Formula & Space group & Functional & Result & observed \\
\hline
AsFeMn & No. 62 & DFT (r2SCAN) & volume 14.3 Å³ per atom & AsFeMn (P4/nmm): volume 14.00 Å³/atom (diffraction) \\
Cl6CuTi & No. 113 & r2SCAN+U+rVV10 & density 2.50 g/cm³; energy above competing phases 69 meV/atom; states at Fermi level 0.23 per eV per atom & - \\
K2NiF4-type HfO4Sr2 & - & PBE0 & net moment 0.00 μB per atom & - \\
B2Nb2Zr & No. 127 & DFT (r2SCAN) & net moment 0.00 μB per atom & - \\
Rb2Ag4S3 & C2/m & DFT (r2SCAN) & density 5.30 g/cm³; energy above competing phases -4 meV/atom; cohesive energy 3.03 eV/atom & - \\
beta-pyrochlore O6Os2Rb & - & r2SCAN+rVV10 & volume 14.2 Å³ per atom & volume 14.34 Å³/atom (2 K, diffraction) \\
Cr2FeCoAs2 & I-42d & DFT (r2SCAN) & volume 14.5 Å³ per atom & - \\
B2CsGaO5 & No. 43 & r2SCAN+rVV10 & volume 15.9 Å³ per atom & - \\